Simulation summary

Ba12Ga3O4 (No. 204) by r2SCAN+rVV10 => mean atomic volume 33.4 Å³ per atom
Cu3ScTe3 (R-3) by r2SCAN => mean atomic volume 22.6 Å³ per atom
CaLa2RuO6 (No. 14) by r2SCAN => mean atomic volume 13.7 Å³ per atom
La2Pt6P3 (No. 141) by r2SCAN => mean atomic volume 18.2 Å³ per atom
RbMnSb (No. 129) by r2SCAN+rVV10 => mean atomic volume 31.0 Å³ per atom [lab value: volume 31.60 Å³/atom (diffraction)]
Ho8CoIn3 (No. 186) by r2SCAN => mean atomic volume 26.4 Å³ per atom
Ce5Hf2O12 (C2/m) by r2SCAN+U => mean atomic volume 15.2 Å³ per atom
Fe2Co5 (No. 2) by r2SCAN => mean atomic volume 11.2 Å³ per atom
Fr2LiMoI6 (No. 225) by r2SCAN+U+rVV10 => mean atomic volume 39.4 Å³ per atom
CeRuIn (No. 12) by r2SCAN => mean atomic volume 22.7 Å³ per atom
Mg6GaSi2 (No. 71) by r2SCAN => mean atomic volume 19.8 Å³ per atom
RbNa2NbBr8 (P-1) by r2SCAN+rVV10 => mean atomic volume 34.3 Å³ per atom
Mg2ZnCl6 (No. 162) by r2SCAN+rVV10 => mean atomic volume 21.7 Å³ per atom
TlBa2FeO5 (No. 36) by r2SCAN+U => mean atomic volume 16.4 Å³ per atom
Tl2PO3 (Pbca) by r2SCAN => mean atomic volume 18.8 Å³ per atom
YNiPd (No. 74) by r2SCAN => mean atomic volume 16.9 Å³ per atom
AgInSn2 (No. 160) by r2SCAN => mean atomic volume 26.1 Å³ per atom
Y2MgZn7 (No. 115) by r2SCAN => mean atomic volume 18.4 Å³ per atom
Cs4NaCr3Br12 (No. 229) by r2SCAN+U+rVV10 => mean atomic volume 30.5 Å³ per atom
LiLaMg2Ge2 (No. 164) by r2SCAN => mean atomic volume 21.5 Å³ per atom
K4Li2TiGe4O13 (No. 104) by r2SCAN => mean atomic volume 14.4 Å³ per atom [lab value: volume 14.52 Å³/atom (293 K, diffraction)]
Cs3La2PuSe6 (No. 12) by r2SCAN+rVV10 => mean atomic volume 35.1 Å³ per atom
CsScSn2Cl8 (P-3) by r2SCAN+rVV10 => mean atomic volume 29.3 Å³ per atom
Fr2LiGdI6 (Fm-3m) by r2SCAN+rVV10 => mean atomic volume 42.5 Å³ per atom
Ni4IrPt5 (No. 123) by r2SCAN => mean atomic volume 13.4 Å³ per atom
RaSrCu3AmO7 (No. 25) by r2SCAN => mean atomic volume 13.4 Å³ per atom
ScZr5Al2 (No. 55) by r2SCAN => mean atomic volume 21.0 Å³ per atom
BaCr2O7 (No. 15) by r2SCAN => mean atomic volume 16.0 Å³ per atom [lab value: volume 16.02 Å³/atom (diffraction)]
CaCuTi(PO4)3 (R3c) by r2SCAN => mean atomic volume 12.6 Å³ per atom
NbAlB4 (No. 71) by r2SCAN => mean atomic volume 8.9 Å³ per atom
Ba5Bi5O13 (C2) by r2SCAN => mean atomic volume 18.3 Å³ per atom
CsK2MnBr5 (No. 140) by r2SCAN+U+rVV10 => mean atomic volume 33.5 Å³ per atom